Calculated properties

DSH gives FrAg₃S₂ (P3̄m1) a calculated widest gap near the Fermi level of 3.954 eV and a calculated gap between filled and empty levels of 3.954 eV. rev-vdW-DF2 predicts that S-site Br in Hf₂SSe₃ (P2/m) (1-in-4 replacement) has a calculated widest gap near the Fermi level of 0.685 eV and a calculated gap between filled and empty levels of 0.000 eV. Experiment gives undoped Hf2SSe3 (alloy, P-3m1) a band gap of 1.35 eV (300 K, optical absorption edge). HSE12s gives P substituting for Al in Al2O3 (Pbcn) (1 in 16) a calculated widest gap near the Fermi level of 5.451 eV and a calculated gap between filled and empty levels of 5.451 eV. Measurements on undoped Al2O3 (corundum, R-3c) find a band gap of 9.1 eV (300 K, normal-incidence specular reflectance). HSE predicts that Li-site Cd (11-fold site) in Li₄CaSb₂ (R3̄m) (1-in-28 replacement) has a calculated widest gap near the Fermi level of 1.060 eV and a calculated gap between filled and empty levels of 0.000 eV. ωB97X gives Ni-site Pt in Rb₂NiBr₄Cl₂ (I4/mmm) (1-in-4 replacement) a calculated widest gap near the Fermi level of 5.154 eV and a calculated gap between filled and empty levels of 5.154 eV. evGW@r²SCAN gives Sn-site Sb in MgTl₂SnS₄ (I4̄2m) (1-in-4 replacement) a calculated widest gap near the Fermi level of 0.863 eV and a calculated gap between filled and empty levels of 0.730 eV. HSE predicts that Ag-site Cr in delafossite silver aluminate (R3̄m) (dopant: Cr, 7.69%) has a calculated widest gap near the Fermi level of 1.253 eV, a calculated gap between filled and empty levels of 1.253 eV, a net spin moment of the cell of 5 μB and a largest spin moment on one atom of 4.002 μB. As measured, undoped AgAlO2 (3-layer polytype, R-3m) has a band gap of 3.2 eV (powder, diffuse reflectance). HSE gives In-site Tl (site 2 of 3) in In₃Ga₂Al₃P₈ (Cm) (1-in-6 replacement) a calculated widest gap near the Fermi level of 2.008 eV and a calculated gap between filled and empty levels of 2.008 eV.